BaPtSn₃ (I4mm, tetragonal) by anisotropic Eliashberg theory in PBEsol => superconducting transition temperature from anisotropic Eliashberg theory 0.0 K
Ca2Ru3CuGe4 (P-4m2) by anisotropic Eliashberg theory in PBEsol => superconducting transition temperature from anisotropic Eliashberg theory 0.2 K
LuRuCdH6 (F-43m) by anisotropic Eliashberg theory in PBEsol => superconducting transition temperature from anisotropic Eliashberg theory 84.0 K
α-ThSi2-type lanthanum disilicide by anisotropic Eliashberg theory in PBEsol => superconducting transition temperature from anisotropic Eliashberg theory 2.2 K [measured: superconducting temperature 2.3 K (from the heat capacity)]
dibarium nitride (Ba₂N) (R3̄m, rhombohedral) by anisotropic Eliashberg theory in PBEsol => superconducting transition temperature from anisotropic Eliashberg theory 1.9 K
CaNiGeH (P4/nmm) by anisotropic Eliashberg theory in PBEsol => superconducting transition temperature from anisotropic Eliashberg theory 0.2 K
Sr₂Ca (P3̄m1, trigonal) by anisotropic Eliashberg theory in PBEsol => superconducting transition temperature from anisotropic Eliashberg theory 0.0 K
RhPd₂Be₂ (I4/mmm, tetragonal) by anisotropic Eliashberg theory in PBEsol => superconducting transition temperature from anisotropic Eliashberg theory 0.1 K
Ca2ZrCu4 (R-3m) by anisotropic Eliashberg theory in PBEsol => superconducting transition temperature from anisotropic Eliashberg theory 0.8 K
rock-salt lanthanum monotelluride by anisotropic Eliashberg theory in PBEsol => superconducting transition temperature from anisotropic Eliashberg theory 0.2 K [measured: superconducting temperature 1.48 K (NaCl type)]
ThRhGe (I4₁md, tetragonal) by anisotropic Eliashberg theory in PBEsol => superconducting transition temperature from anisotropic Eliashberg theory 8.6 K
La₃Al (Pm3̄m, cubic) by anisotropic Eliashberg theory in PBEsol => superconducting transition temperature from anisotropic Eliashberg theory 10.5 K [measured: superconducting temperature 6.06 K (roughly, by heat capacity, on a single crystal)]